{"compound": "Ga2BiSb", "space_group": "P-4m2", "system": "3 + 3 superlattice", "method": "PBEsol", "volume [Å³ per atom]": 30}
{"compound": "bcc Au", "method": "LDA", "density of states within about 0.4 eV of the Fermi level [states/eV per atom]": 0.267}
{"compound": "MoCoRhGa", "space_group": "No. 123", "system": "2/2 superlattice", "method": "PBEsol+DMFT", "largest lasting moment of a d shell in the paramagnet [μB]": 0.433, "largest instantaneous moment of a d shell [μB]": 1.802, "mass enhancement of the quasiparticles": 1.554}
{"compound": "ordered YNiCuZn₀.₅Cd₀.₅", "space_group": "No. 7", "system": "2/2 superlattice", "method": "r2SCAN", "energy of formation [eV per atom]": -0.3}
{"compound": "TaTe₂", "space_group": "No. 187", "method": "r2SCAN+D3(BJ)-ATM", "remark": "doubtful: it includes the strain energy of another functional's geometry", "energy of formation [eV per atom]": -0.4}
{"compound": "CoNiFeCu", "space_group": "No. 25", "system": "1/1 superlattice", "method": "LDA (VWN)", "density of states within about 0.4 eV of the Fermi level [states/eV per atom]": 0.957, "spin polarisation near the Fermi level [%]": -42.23, "largest spin moment on one atom [μB]": 2.454}
{"compound": "RbScS₂", "space_group": "No. 160", "method": "RPA@r2SCAN", "energy of formation [eV per atom]": -2.1}
{"compound": "ordered Ta₀.₅Nb₀.₅RuCoPt", "space_group": "No. 47", "system": "2/2 superlattice", "method": "r2SCAN", "density of states within about 0.4 eV of the Fermi level [states/eV per atom]": 0.686}
{"compound": "LaNiSiN", "space_group": "No. 129", "method": "SevenNet-0 (machine-learned potential)", "shear modulus (Hill average) [GPa]": 37.08, "Young's modulus (Hill average) [GPa]": 102.0, "elastic constant C11 [GPa]": 173.8, "elastic constant C12 [GPa]": 116.9, "elastic constant C13 [GPa]": 120.5, "elastic constant C33 [GPa]": 164.6}
{"compound": "Nb₂NiPt", "space_group": "No. 25", "system": "1/1 superlattice", "method": "TM", "volume [Å³ per atom]": 15}
{"compound": "Hf₂ZrTaW₄Si₄", "space_group": "No. 38", "system": "1/1 superlattice", "method": "r2SCAN", "mean distance from Zr to its 15 nearest neighbours [Å]": 3.028}
{"compound": "CoCuF₄", "space_group": "No. 113", "system": "2/2 superlattice", "method": "r2SCAN", "density [g/cm³]": 4.875, "mean distance to the nearest neighbour [Å]": 1.931, "lattice constant a [Å]": 4.577, "lattice constant c [Å]": 6.453, "mean distance from Cu to its 6 nearest neighbours [Å]": 2.058, "mean distance from Co to its 6 nearest neighbours [Å]": 1.998}
{"compound": "Cr4In", "space_group": "I4/m", "method": "PBEsol", "remark": "not the ground state; doubtful: two programs disagree under PBEsol", "extinction coefficient at 589 nm": 4.490}
{"compound": "Ti6HfAl", "space_group": "P-6m2", "system": "1 + 1 superlattice", "method": "r2SCAN", "density [g/cm³]": 5.779, "mean distance to the nearest neighbour [Å]": 2.893, "lattice constant a [Å]": 5.909, "lattice constant c [Å]": 4.682, "mean distance from Al to its 12 nearest neighbours [Å]": 2.920, "mean distance from Hf to its 12 nearest neighbours [Å]": 2.930}
{"compound": "FeCo₂Pt₂Pd₃", "space_group": "No. 107", "system": "1/1 superlattice", "method": "SOGGA", "volume [Å³ per atom]": 13}
{"compound": "SrCuGaN", "space_group": "No. 129", "method": "PBEsol", "volume [Å³ per atom]": 17}
{"compound": "TaNb₂WGa₂", "space_group": "No. 99", "system": "1/1 superlattice", "method": "PBEsol", "remark": "doubtful: two programs disagree under PBEsol", "extinction coefficient at 589 nm": 2.853}
{"compound": "LaBrClI", "space_group": "No. 2", "system": "2/2 superlattice", "method": "MACE-MPA-0 (machine-learned potential)", "bulk modulus [GPa]": 23}
{"compound": "CoIn₂", "space_group": "No. 140", "method": "PBEsol+DMFT", "largest lasting moment of a d shell in the paramagnet [μB]": 0.230, "largest instantaneous moment of a d shell [μB]": 1.402, "mass enhancement of the quasiparticles": 1.401}
{"compound": "Zr4C", "space_group": "Pm-3m", "method": "r2SCAN", "energy of formation [eV per atom]": -0.3}
{"compound": "MgIr₂CoC", "space_group": "No. 123", "method": "HSE03", "remark": "doubtful", "largest spin moment on one atom [μB]": 1.862}
{"compound": "ordered In₂Te₀.₅S₀.₅", "space_group": "No. 8", "system": "1/1 superlattice", "method": "r2SCAN", "density of states within about 0.4 eV of the Fermi level [states/eV per atom]": 0.269}
{"compound": "MgTiO₃", "space_group": "No. 63", "experiment": "MgTiO3 (R-3): Debye temperature = 687 K (from elastic constants, from the density and sound velocities measured by Liebermann)", "method": "SevenNet-0 (machine-learned potential)", "elastic Debye temperature [K]": 531.7}
{"compound": "CrGeO₂", "space_group": "No. 166", "method": "PBEsol", "energy of formation [eV per atom]": -1.5}